Simulation summary

Fe3Ge (Pm-3m)
functional: MACE-MPA-0 (machine-learned potential)
atomic volume: 12.2 Å3/atom
expt.: Fe3Ge (P63/mmc): volume = 12.21 Å³/atom (diffraction)

In6NAs5 (P3m1)
functional: DFT-r2SCAN
atomic volume: 26.2 Å3/atom

Ni2Rb3KO4 (Amm2), +2.4% biaxial strain parallel to (001), zero out-of-plane strain
functional: DFT-HSE06
remark: doubtful: it includes the strain energy of another functional's geometry
total energy per atom referenced to zero strain: 7.337 meV atom⁻¹

Si3Ge5 (P-43m), (001) in-plane biaxial strain of -0.5%
functional: CHGNet 0.3.0 (machine-learned potential)
atomic volume: 22.6 Å3/atom

CuGaO2 (copper gallium oxide) (P3m1)
functional: DFT (LDA)
net spin moment: 0.00 μB per atom

Pb3S2Se (Immm)
functional: optB88-vdW
theoretical Eg^dir: 0.614 eV

alpha-quartz silicon dioxide (P3_221), +0.75% strain applied along the [0001] axis
functional: DFT-PBEsol
total energy per atom referenced to zero strain: 0.130 meV atom⁻¹
axial stress under uniaxial loading (tensile positive): 0.678 GPa

HgZn2Sn (F-43m), at 1 GPa
functional: DFT-PBEsol
atomic volume: 20.0 Å3/atom

tetragonal potassium niobium oxide, -1.5% strain applied along the [110] axis
functional: r²SCAN+D3(BJ)-ATM
min. optical phonon freq. at Γ (imag. as negative): -69.36 cm-1
average high-frequency dielectric constant: 5.051
direction-averaged n(0): 2.247
expt.: unstrained KNbO3 (Amm2): electronic permittivity = 4.69, refractive index = 2.3

Bi2AuAgBa2 (P-6m2), -3% strain applied along the [0001] axis
functional: DFT (LDA)
atomic volume: 30.1 Å3/atom

ZrCu2P2 (P-3m1), -1.2% strain applied along the [0001] axis
functional: DFT-PBEsol
remark: doubtful
axial stress under uniaxial loading (tensile positive): -2.040 GPa

AgLi2Br3 (C2/m)
functional: DFT-PBE
theoretical Eg^dir: 2.809 eV

PbSb2Te4, 2D form
functional: DFT (LDA)
average in-plane Young's modulus Y2D: 83.04 N/m

PtTaAs2Cl2 (Pm)
functional: PBE+D3(BJ)
atomic volume: 20.7 Å3/atom

TiZr2HfN4 (F222)
functional: optB88-vdW
theoretical bandgap: 0.00 eV

BSb (boron antimonide), 2D form
functional: DFT (LDA)
remark: without LO-TO splitting
maximum zone-center phonon frequency (no LO-TO splitting): 733 cm-1

CaCO3 (calcium carbonate) (Pnma), (001) in-plane biaxial strain of +0.8%
functional: DFT-r2SCAN
atomic volume: 12.5 Å3/atom
expt.: unstrained CaCO3 (Pnma): volume = 11.35 Å³/atom (diffraction)

cubic perovskite MoBaO3 (Pm-3m), at a pressure of 6 GPa
functional: PET-MAD-S 1.6 (machine-learned potential)
atomic volume: 12.8 Å3/atom

SnCdSeTe (P3m1), keeping the CdZnSeTe lattice
functional: DFT-PBE
avg. NN distance rNN: 2.597 Å
mean bond length between the Sn site and its 4 nearest neighbours: 2.722 Å

Sn3STe2 (I4/mmm)
functional: DFT-r2SCAN
lattice parameter a: 4.398 Å
c: 18.51 Å
calculated density: 5.966 g/cm³
avg. NN distance rNN: 2.993 Å

Sn6PdAu5 (P-3m1)
functional: SevenNet-0 (machine-learned potential)
enthalpy of formation: -0.25 eV per atom

Ge7Si3 (R3m), +4.5% strain applied along the [0001] axis
functional: DFT-PBE
theoretical bandgap: 0.00 eV

Mo2Ru2CN3 (P3m1)
functional: PET-MAD-S 1.6 (machine-learned potential)
enthalpy of formation: 0.14 eV per atom

SnSi3C2Ge2 (Pmm2)
functional: PET-OMAD-S (machine-learned potential)
remark: doubtful: it relaxed to a cell whose proportions differ from the given one's by over 8%; without LO-TO splitting
maximum zone-center phonon frequency (no LO-TO splitting): 669 cm-1